First-principles data

PBEsol predicts that TaMoCo6 in P4/mmm, No. 123 (2.5 GPa) has a near-Fermi-level density of states (DOS, window half-width ≈ 0.2 eV) of 0.925 states/eV per atom.

r²SCAN+rVV10 gives Ga2AlAs2Sb in P3m1 (remark: without LO-TO splitting) a top zone-centre optical mode of 364 1/cm.

In experiments on unstrained ZnS (F-43m), the highest zone-centre phonon is 277.5 cm⁻¹ (16 K, Raman scattering). Stillinger-Weber (force field) gives wurtzite ZnS (uniaxial strain ∥ [0001]: +1.5%) (remark: without LO-TO splitting) a top zone-centre optical mode of 473 1/cm.

r2SCAN predicts that Y5GaN6 in P-6m2 has an atomic volume of 16.3 A^3/atom.

PBEsol gives MgCuP in Pnma, No. 62 a calculated E_gap of 0.00 eV.

MS2 gives Ta2MoN3 in P-6 (remark: doubtful: it includes the strain energy of another functional's geometry) a heat of formation of -0.83 eV per atom.

GFN1-xTB (tight binding) gives B2NAs in P-4m2, No. 115 ((110) in-plane biaxial strain of +0.5%) a calculated E_gap of 2.03 eV.

SevenNet-l3i5 (machine-learned potential) gives LaTi2BiO6 in R32, No. 155 ((0001) in-plane biaxial strain of +0.8%) an atomic volume of 12.5 A^3/atom.

PBEsol gives CuIn2Te4 in I-4, No. 82 (under biaxial strain of +2% in the (100) plane, other dimensions fixed) a nearest-neighbor distance averaged over all atoms of 2.632 Å, a shortest In nearest-neighbour distance of 2.812 Å and a longest In bond length in the first coordination shell of 2.825 Å.

r2SCAN gives hexagonal Na3Sb a bulk elastic modulus of 21 GPa.

SevenNet-0 (machine-learned potential) gives PtNi3Ge4 in Pmc21 (+4.5% uniaxial strain along [100]) an E_strain of 4.847 meV/atom and a longitudinal stress in uniaxial tension (+) or compression (−) of 2.662 GPa.

In the lab, InSb (F-43m) shows a volume of 34.12 Å³/atom (diffraction). PBE predicts that zincblende InSb has an atomic volume of 36.5 A^3/atom.

PBEsol gives RuCuAl4 in Cmmm, No. 65 a calculated E_gap of 0.00 eV.

SevenNet-0 (machine-learned potential) predicts that CuBaF3 in Pm-3m has an isotropic aggregate VP of 3.974 km/s, a polycrystalline transverse sound velocity of 1.583 km/s and a Debye characteristic temperature from elastic data of 214.4 K.

PBE predicts that Na2PtC2 in P-3m1, No. 164 has a CBM effective mass of 0.14 mₑ.

PBEsol gives Mg2PbPBr3 in P4/mmm, No. 123 a heat of formation of -0.90 eV per atom.